Formula  Space group  System  lab value  Functional  Result
ScYN2  P4/mmm  -  -  PET-OMat-S (machine-learned potential)  frequency of the lowest Γ-point optical mode (negative values denote imaginary frequencies) -118.7 cm⁻¹
2H-silicon carbide  -  -  electronic permittivity = 6.51 (2H, in the basal plane), refractive index = 2.6686 (2H, at 500 nm); SiC (moissanite, P63mc): size of the birefringence = 0.043 (synthetic)  DFT-PBE  frequency of the lowest Γ-point optical mode (negative values denote imaginary frequencies) 256.7 cm⁻¹; mean electronic dielectric constant ε∞ 7.077; polarization-averaged long-wavelength refractive index 2.660; double refraction (ne − no) 0.069
GaAl2N3  P3m1  +1% uniaxial strain along [0001]  GaAl2N3 (alloy, P63mc): refractive index = 2.211 (film, along c, prism coupling at 632.8 nm)  DFT-PBEsol  frequency of the lowest Γ-point optical mode (negative values denote imaginary frequencies) 144.2 cm⁻¹; mean electronic dielectric constant ε∞ 5.005; polarization-averaged long-wavelength refractive index 2.237; double refraction (ne − no) 0.009
GeN8PbSi4  No. 82  -  -  PET-OMat-S (machine-learned potential)  frequency of the lowest Γ-point optical mode (negative values denote imaginary frequencies) 121.3 cm⁻¹
Mg3Cd3S5Se  P3m1  -  -  SevenNet-l3i5 (machine-learned potential)  frequency of the lowest Γ-point optical mode (negative values denote imaginary frequencies) 28.22 cm⁻¹
C3Si2Ti  No. 156  -  -  PET-OMat-S (machine-learned potential)  frequency of the lowest Γ-point optical mode (negative values denote imaginary frequencies) 64.95 cm⁻¹
MoS4Sn  No. 187  +1.5% uniaxial strain along [0001]  -  PBE+D3(BJ)  frequency of the lowest Γ-point optical mode (negative values denote imaginary frequencies) 33.38 cm⁻¹
Hf3Zr2C2N3  Cm  -  -  PET-OMAD-S (machine-learned potential)  frequency of the lowest Γ-point optical mode (negative values denote imaginary frequencies) 121.3 cm⁻¹
ordered PbS0.5Se0.5  No. 11  -  -  MACE-MPA-0 (machine-learned potential)  frequency of the lowest Γ-point optical mode (negative values denote imaginary frequencies) 22.96 cm⁻¹
Ge3P4  No. 176  -  -  DFT-r2SCAN  frequency of the lowest Γ-point optical mode (negative values denote imaginary frequencies) -188.7 cm⁻¹
Al4P3As  P-4m2  -  -  GFN1-xTB (tight binding)  frequency of the lowest Γ-point optical mode (negative values denote imaginary frequencies) 75.58 cm⁻¹
AsBiGaP  No. 25  -  -  PET-MAD-S 1.6 (machine-learned potential)  frequency of the lowest Γ-point optical mode (negative values denote imaginary frequencies) 54.67 cm⁻¹